Calculated properties

Calculations on trigonal ordered In₀.₅Al₀.₅P (P3m1, trigonal) with PBEsol+D3(BJ) yield a computed maximum gap around the Fermi energy of 1.212 eV and a computed energy gap between occupied and unoccupied states of 1.212 eV. Experiment gives In0.5Al0.5P (zincblende random alloy, F-43m) a smallest direct gap of 2.6 eV (film, low-temperature optical absorption).

With PBE0, we obtain for Oᵢ× in alpha-PbO₂ (Pbcn, orthorhombic) (24-atom cell) a computed maximum gap around the Fermi energy of 0.761 eV and a computed energy gap between occupied and unoccupied states of 0.761 eV. Experiment gives undoped PbO2 (β, P42/mnm) an optical gap of 1.7 eV.

With PBE0@PBE, we obtain for S(Sn)× (site 2 of 4) in trigonal ordered SnS₁.₅Se₀.₅ (P3m1, trigonal) (36-atom cell) a computed maximum gap around the Fermi energy of 2.090 eV and a computed energy gap between occupied and unoccupied states of 2.090 eV.

With LDA, we obtain for a neutral Al vacancy in ScAlN2 (R3m) (28-atom cell) a computed maximum gap around the Fermi energy of 2.160 eV and a computed energy gap between occupied and unoccupied states of 0.423 eV.

With GFN1-xTB (tight binding), we obtain for Oᵢ× in orthorhombic BN (Fmm2, orthorhombic) (24-atom cell) a computed maximum gap around the Fermi energy of 3.705 eV and a computed energy gap between occupied and unoccupied states of 3.705 eV. As measured, undoped BN (hexagonal, P63/mmc) has a band gap of 6.4 eV (approximate).

Calculations on monoclinic LiBO₂ with SCAN yield a computed maximum gap around the Fermi energy of 6.246 eV and a computed energy gap between occupied and unoccupied states of 6.246 eV. When it is measured, the optical gap is 7.56 eV (vacuum-UV transmission cutoff).

With HSE06@PBE, we obtain for V(S)× (site 3 of 4) in rhombohedral ordered W₀.₅Mo₀.₅S₂ (R3m, rhombohedral) (24-atom cell) a computed maximum gap around the Fermi energy of 0.941 eV and a computed energy gap between occupied and unoccupied states of 0.941 eV. As measured, W0.5Mo0.5S2 (R3m) has an optical gap of 1.87 eV (nanostructure, 1 layer, 295 K, reflectance contrast).

Calculations on Bi4S3Te3 (Cm) with PBE+D3(BJ) yield a computed maximum gap around the Fermi energy of 0.310 eV and a computed energy gap between occupied and unoccupied states of 0.310 eV. When Bi2Te1.5S1.5 (alloy, R-3m) is measured, the band gap is 0.2 eV (ARPES at 10-80 K).